Formula; Symmetry; Case; observed; Functional; Remark; Result
lanthanum neodymium selenide (LaNdSe3); Pnma, no. 62; -; -; r2SCAN+rVV10; -; "density 6.31 g/cm³; energy above competing phases -6 meV/atom"
bismuth molybdenum oxide (BiMoO4); Pnna, no. 52; -; -; DFT-r2SCAN; -; volume 13.5 Å³/atom
cadmium zinc sulfide (CdZn4S5); P3m1, no. 156; (11-21) slab; -; DFT-r2SCAN; may be polar; surface energy 0.51 J/m2
Sr3LaMn2O8; Amm2; -; -; r2SCAN, with independent particles; -; "film's extinction coefficient k at 248 nm 0.87; film's refractive index n at 248 nm 2.22"
SnGeO3; R-3, no. 148; -; -; AMSET without the carriers' screening of phonons (r2SCAN's bands fitted to HSE06's, with spin-orbit coupling); -; "share of polar phonons in the pure crystal's scattering of electrons at 900 K 83 %; ratio of the best axis's peak power factor with electrons at 900 K by AMSET to the worst axis's at that doping 5.3; peak power factor with electrons at 900 K by AMSET along the best axis 11.1 μW/(cm K²); conductivity with 10¹⁹ electrons per cm³ at 900 K by AMSET 5 S/cm; mobility with 10¹⁹ electrons per cm³ at 900 K by AMSET 3 cm²/(V s)"
CaSiTeO6; P312, no. 149; -; -; DFT-HSE06; -; volume 11.8 Å³/atom
Ti3BiTe; P4/nmm; -; -; DFT-r2SCAN; -; "largest atomic moment 1.04 μB; magnetisation 0.00 T; size of the spin polarisation at Fermi level 0.00 %; lead of parallel spins over the best other order -18 meV per magnetic atom"
holmium rhodium germanide (HoRh2Ge2); I4/mmm, no. 139; -; -; r2SCAN with the coupling to phonons; -; Sommerfeld coefficient γ in r2SCAN 9.04 mJ/(mol K²)
molybdenum nitride (Mo4N3); I4/mmm, no. 139; -; -; Meep, on r2SCAN; -; "wire-grid extinction ratio at 193 nm 20.5 dB; wire-grid transmittance at 193 nm 28 %"
TiAl2; Cmmm; -; -; phonons alone in r2SCAN, at 300 K; -; mean free path of electrons at 300 K in r2SCAN 12.3 nm
GdH2Cl; R-3m, no. 166; -; -; r2SCAN+rVV10; -; "shear modulus 26 GPa; Young's modulus 64 GPa"
γ-Ca2SiO4; Pnma; -; volume = 13.81 Å³/atom (diffraction); DFT-r2SCAN; -; volume 13.7 Å³/atom
indium gallium aluminum oxide (InGa2AlO6); C2/c, no. 15; -; -; DFT-PBEsol; -; "shear modulus 73 GPa; Young's modulus 192 GPa"
barium indium phosphide (Ba3In2P4); C2/c, no. 15; -; -; r2SCAN+rVV10; -; bulk modulus 46 GPa
intermetallic HoCd2; P6/mmm, no. 191; -; -; DFT-r2SCAN; -; "spread of the superconducting gap over the Fermi surface in r2SCAN, with any correction for spin-orbit coupling 81 %; London penetration depth without defects in r2SCAN, with any correction for spin-orbit coupling 46 nm; coherence length without defects in r2SCAN, with any correction for spin-orbit coupling 382 nm; product of λ and the phonons' mean square energy in r2SCAN, with any correction for spin-orbit coupling 46 meV²; logarithmic mean energy of the phonons that couple in r2SCAN, with any correction for spin-orbit coupling 7.0 meV"
lanthanum rhenium oxide (La2ReO5); I4/m, no. 87; -; -; r2SCAN+rVV10; -; volume 14.9 Å³/atom